Calculated properties

We ran Stillinger-Weber (force field) on Cd2Hg2STe3 (space group R3m) and found that its shear modulus (Hill average) is 19.12 GPa, its Young's modulus (Hill average) is 50.54 GPa, its elastic constant C11 is 76.06 GPa, its elastic constant C12 is 35.70 GPa, its elastic constant C13 is 31.31 GPa and its elastic constant C33 is 77.03 GPa.

When Ti2Cu3Ga (space group Cmmm) is calculated with r2SCAN (remark: doubtful), the shear modulus (Hill average) is 46.70 GPa, the Young's modulus (Hill average) is 125.4 GPa, the Poisson's ratio (Hill average) is 0.343, the longitudinal speed of sound in a polycrystal is 5.252 km/s, the transverse speed of sound in a polycrystal is 2.567 km/s and the elastic Debye temperature is 357.0 K.

We ran CHGNet 0.3.0+D3(BJ) (machine-learned potential) on GaVO4 (gallium vanadate) (space group C2/m) and found that its shear modulus (Hill average) is 38.39 GPa, its Young's modulus (Hill average) is 103.6 GPa, its Poisson's ratio (Hill average) is 0.349, its longitudinal speed of sound in a polycrystal is 6.140 km/s, its transverse speed of sound in a polycrystal is 2.957 km/s and its elastic Debye temperature is 436.7 K.

When MgHg2S3 (space group Cc) is calculated with PET-OMat-S (machine-learned potential), the shear modulus (Hill average) is 17.71 GPa, the Young's modulus (Hill average) is 47.62 GPa, the highest zone-centre vibration of the computed cell is 331.1 cm⁻¹, the energy relative to the Imm2 order is 0.072 meV/atom, the Poisson's ratio (Hill average) is 0.344 and the longitudinal speed of sound in a polycrystal is 3.634 km/s.

We ran PET-MAD-S 1.6 (machine-learned potential) on AgS (space group C2/c) and found that its shear modulus (Hill average) is 14.14 GPa, its Young's modulus (Hill average) is 38.28 GPa, its Poisson's ratio (Hill average) is 0.353, its longitudinal speed of sound in a polycrystal is 3.319 km/s, its transverse speed of sound in a polycrystal is 1.581 km/s and its elastic Debye temperature is 193.4 K.

When BaScTi2O6 (space group P4/mmm) is calculated with MACE-MPA-0 (machine-learned potential), the shear modulus (Hill average) is 56.25 GPa, the Young's modulus (Hill average) is 152.6 GPa, the elastic constant C11 is 278.6 GPa, the elastic constant C12 is 151.2 GPa, the elastic constant C13 is 104.2 GPa and the elastic constant C33 is 319.6 GPa.

We ran PET-OMat-S (machine-learned potential) on RuPtPdNi5 (space group P4/mmm) and found that its shear modulus (Hill average) is 82.50 GPa, its Young's modulus (Hill average) is 216.1 GPa, its elastic constant C11 is 263.1 GPa, its elastic constant C12 is 157.9 GPa, its elastic constant C13 is 154.5 GPa and its elastic constant C33 is 244.9 GPa.

When ScRhSn (space group Pnma) is calculated with MACE-MPA-0 (machine-learned potential), the shear modulus (Hill average) is 29.04 GPa, the Young's modulus (Hill average) is 79.87 GPa, the Poisson's ratio (Hill average) is 0.375, the longitudinal speed of sound in a polycrystal is 4.406 km/s, the transverse speed of sound in a polycrystal is 1.970 km/s and the elastic Debye temperature is 244.9 K.

When Zn2HfSe4 (space group I-42m) is calculated with SevenNet-0 (machine-learned potential), the shear modulus (Hill average) is 12.78 GPa, the Young's modulus (Hill average) is 33.31 GPa, the elastic constant C11 is 37.00 GPa, the elastic constant C12 is 22.53 GPa, the elastic constant C13 is 22.96 GPa and the elastic constant C33 is 43.63 GPa.

When YTaO4 (yttrium tantalate) (space group Cmc2_1) is calculated with SevenNet-l3i5 (machine-learned potential), the shear modulus (Hill average) is 63.50 GPa, the Young's modulus (Hill average) is 158.7 GPa, the Poisson's ratio (Hill average) is 0.249, the longitudinal speed of sound in a polycrystal is 5.297 km/s, the transverse speed of sound in a polycrystal is 3.062 km/s and the elastic Debye temperature is 423.5 K. In the lab, YTaO4 (P2/c) shows a Young's modulus of 182 GPa (film, nanoindentation).

We ran SevenNet-l3i5 (machine-learned potential) on LaAuSi (space group P6_3mc) (remark: doubtful) and found that its shear modulus (Hill average) is 30.23 GPa, its Young's modulus (Hill average) is 80.83 GPa, its elastic constant C11 is 143.5 GPa, its elastic constant C12 is 81.11 GPa, its elastic constant C13 is 56.38 GPa and its elastic constant C33 is 96.14 GPa.

When ordered Ga0.4Al0.6As (space group Cm) is calculated with PET-OMAD-S (machine-learned potential), the shear modulus (Hill average) is 36.45 GPa, the Young's modulus (Hill average) is 92.29 GPa, the Poisson's ratio (Hill average) is 0.266, the Vickers hardness (empirical estimate) is 5.504 GPa, the longitudinal speed of sound in a polycrystal is 5.141 km/s and the transverse speed of sound in a polycrystal is 2.903 km/s.